RbZnRhF6 [Imma] was studied in DFT-HSE06, where its computed least direct gap equals 3.66 eV and its computed band gap with spin-orbit coupling equals 3.60 eV.
In3Te3I [Pnma] was studied in DFT-HSE06, where its computed least direct gap equals 2.01 eV, its computed band gap with spin-orbit coupling equals 1.83 eV and its computed least direct gap with spin-orbit coupling equals 1.92 eV.
K2BeSnS4 [I-4] was studied in DFT-HSE06, where its computed least direct gap equals 3.45 eV, its computed band gap with spin-orbit coupling equals 3.45 eV and its computed least direct gap with spin-orbit coupling equals 3.45 eV.
C8H12O5 [P-1] was studied in r2SCAN+rVV10, where its computed least direct gap equals 3.24 eV.
Within r2SCAN+rVV10, HgN2F2 [C2/m] is found to have a computed least direct gap of 2.51 eV and a computed band gap with spin-orbit coupling of 2.26 eV.
Within DFT-HSE06, Y5BiP6 [C2/m] is found to have a computed least direct gap of 1.20 eV, a computed band gap with spin-orbit coupling of 0.23 eV and a computed least direct gap with spin-orbit coupling of 1.19 eV.
PrPmV2O8 [I-4m2] was studied in DFT-HSE06 (remark: 4f levels left out), where its computed least direct gap equals 4.52 eV.
Within r2SCAN+U+rVV10, Rb2MnPdBr6 [Fm-3m] is found to have a computed least direct gap of 0.75 eV.
Within DFT-HSE06, Ta3TeIBr6 [P3m1] is found to have a computed least direct gap of 1.46 eV, a computed band gap with spin-orbit coupling of 1.46 eV and a computed least direct gap with spin-orbit coupling of 1.46 eV.
Within DFT-HSE06, Tl6Se2S [C2/m] is found to have a computed least direct gap of 1.04 eV, a computed band gap with spin-orbit coupling of 0.59 eV and a computed least direct gap with spin-orbit coupling of 0.86 eV.
MgB7 [Imma] was studied in DFT-HSE06, where its computed least direct gap equals 2.47 eV and its computed band gap with spin-orbit coupling equals 2.16 eV. Experiment gives it a band gap of 1.9 eV (single crystal, UV-vis spectroscopy).
Within DFT-HSE06, MnS6F2 [C2/m] is found to have a computed least direct gap of 2.68 eV.